gamma-InSe in R3m was studied in r²SCANh, where its a equals 4.035 Å and its c equals 26.033 Å. In the lab, it shows a = 4 Å (rhombohedral, X-ray diffraction).

Within MS2, face-centered cubic Au is found to have an a of 4.076 Å. As measured, Au (Fm-3m) has a = 4.078 Å (fcc, 298 K).